With HSE06, we obtain for triclinic ordered CuBS1.5Se0.5 (space group P1) (ordered, space group C2, 50% unlike pairs) an a-axis length of 5.051 angstrom, a length of lattice vector b of 5.158 angstrom, a c-axis length of 5.762 angstrom, a crystallographic density D_x of 4.546 g cm⁻³ and a mean nearest-neighbour distance of 2.039 angstrom.
Calculations on orthorhombic FeIr3 (space group Cmcm) with PBEsol yield an a-axis length of 5.379 angstrom, a length of lattice vector b of 9.297 angstrom, a c-axis length of 4.273 angstrom, a crystallographic density D_x of 19.66 g cm⁻³, a mean nearest-neighbour distance of 2.623 angstrom and a minimum first-shell distance around Ir of 2.623 angstrom. Experimentally, FeIr3 (chengdeite, Pm-3m) has a density of 19.3 g/cm³ (X-ray density).
Calculations on hexagonal Hg3S2Se (space group P6_3mc) (ε_biax = +3% in the (0001) plane) with r²SCAN yield an a-axis length of 4.385 angstrom, a c-axis length of 20.36 angstrom, a crystallographic density D_x of 7.298 g cm⁻³, a mean nearest-neighbour distance of 2.618 angstrom, a minimum first-shell distance around S of 2.598 angstrom and a longest S–neighbour distance in the first coordination sphere of 2.626 angstrom.
With r²SCAN, we obtain for orthorhombic Zn6AgSc (space group Cmmm) (atomic ordering with P4/mmm symmetry) an a-axis length of 5.864 angstrom, a length of lattice vector b of 5.930 angstrom, a c-axis length of 7.160 angstrom, a crystallographic density D_x of 7.271 g cm⁻³ and a mean nearest-neighbour distance of 2.726 angstrom.
Calculations on orthorhombic AlCo3Rh3Ta (space group Amm2) with r²SCAN yield an a-axis length of 4.202 angstrom, a length of lattice vector b of 5.321 angstrom, a c-axis length of 9.178 angstrom, a crystallographic density D_x of 11.22 g cm⁻³, a mean nearest-neighbour distance of 2.557 angstrom and a minimum first-shell distance around Al of 2.565 angstrom.
With HSE06, we obtain for Ti2Pt2InSb (space group I-42d) (-1.2% biaxial strain in the (001) plane) an a-axis length of 6.085 angstrom, a c-axis length of 12.53 angstrom, a crystallographic density D_x of 10.34 g cm⁻³, a mean nearest-neighbour distance of 2.649 angstrom, a minimum first-shell distance around Ti of 2.650 angstrom and a longest Ti–neighbour distance in the first coordination sphere of 3.200 angstrom.
Calculations on Ti3ZnN2 (space group P63/mmc) with r²SCAN yield an a-axis length of 3.029 angstrom, a c-axis length of 17.98 angstrom, a crystallographic density D_x of 5.508 g cm⁻³ and a mean nearest-neighbour distance of 2.186 angstrom.
Calculations on Ag4Au4Al (space group Cm) with r²SCAN yield an a-axis length of 12.15 angstrom, a length of lattice vector b of 4.146 angstrom, a c-axis length of 8.616 angstrom, a crystallographic density D_x of 13.45 g cm⁻³, a mean nearest-neighbour distance of 2.801 angstrom and a β (conventional cell) of 134.8 °.
With rVV10, we obtain for triclinic C13H12N2O2 (space group P-1) (P = 3 GPa) an a-axis length of 6.029 angstrom, a length of lattice vector b of 8.068 angstrom, a c-axis length of 10.62 angstrom, a crystallographic density D_x of 1.659 g cm⁻³, a mean nearest-neighbour distance of 1.156 angstrom and a minimum first-shell distance around H of 1.085 angstrom. As measured, C13H12N2O2 (P-1) has a = 6.737, b = 9.515, c = 10.495 Å (single crystal, 298 K, single-crystal X-ray diffraction, on the paper's own axes).
Calculations on orthorhombic ordered Sc2In0.5Al0.25Ga0.25 (space group Imm2) (ε_biax = +3% in the (100) plane) with r²SCAN yield an a-axis length of 4.832 angstrom, a length of lattice vector b of 12.82 angstrom, a c-axis length of 8.816 angstrom, a crystallographic density D_x of 4.170 g cm⁻³, a mean nearest-neighbour distance of 2.941 angstrom and a minimum first-shell distance around Al of 2.883 angstrom.
Calculations on Zr2Ir2Al3Ga (space group Cm) (+3% biaxial strain in the (010) plane) with r²SCAN yield an a-axis length of 10.01 angstrom, a length of lattice vector b of 4.048 angstrom, a c-axis length of 6.860 angstrom, a crystallographic density D_x of 8.573 g cm⁻³, a mean nearest-neighbour distance of 2.619 angstrom and a minimum first-shell distance around Ga of 2.581 angstrom.
Calculations on tetragonal Ir2FeMo (space group P4/mmm) (under uniaxial strain of +1.2% in the [001] direction) with r²SCAN yield an a-axis length of 3.768 angstrom, a c-axis length of 3.819 angstrom, a crystallographic density D_x of 16.42 g cm⁻³, a mean nearest-neighbour distance of 2.664 angstrom, a minimum first-shell distance around Mo of 2.664 angstrom and a longest Mo–neighbour distance in the first coordination sphere of 2.682 angstrom.
Calculations on trigonal Al3B3Sb4As2 (space group P3m1) with r²SCAN yield an a-axis length of 3.922 angstrom, a c-axis length of 19.66 angstrom, a crystallographic density D_x of 4.755 g cm⁻³ and a mean nearest-neighbour distance of 2.341 angstrom.
Calculations on monoclinic V2CaO6 (space group C2/m) (ε_biax = +1.2% in the (001) plane) with r²SCAN yield an a-axis length of 10.24 angstrom, a length of lattice vector b of 3.686 angstrom, a c-axis length of 7.079 angstrom, a crystallographic density D_x of 3.046 g cm⁻³, a mean nearest-neighbour distance of 1.784 angstrom and a minimum first-shell distance around V of 1.632 angstrom. In experiments on V2CaO6 (C2/m), a = 10.049, b = 3.671, c = 7.033 Å (powder XRD, on the paper's own axes).
Calculations on α-cristobalite SiO2 (space group P41212) with HSE06 yield an a-axis length of 5.064 angstrom, a c-axis length of 7.077 angstrom, a crystallographic density D_x of 2.199 g cm⁻³ and a mean nearest-neighbour distance of 1.609 angstrom. As measured, SiO2 (P41212) has a = 4.97, c = 6.93 Å (α-cristobalite, 298 K) and a density of 2.26 g/cm³ (cristobalite, X-ray density, phase in fly ash sintered at 1200 C, X-ray diffraction).
With r²SCAN, we obtain for CoAu5In2Bi2 (space group P3m1) an a-axis length of 4.486 angstrom, a c-axis length of 12.55 angstrom, a crystallographic density D_x of 12.84 g cm⁻³ and a mean nearest-neighbour distance of 2.751 angstrom.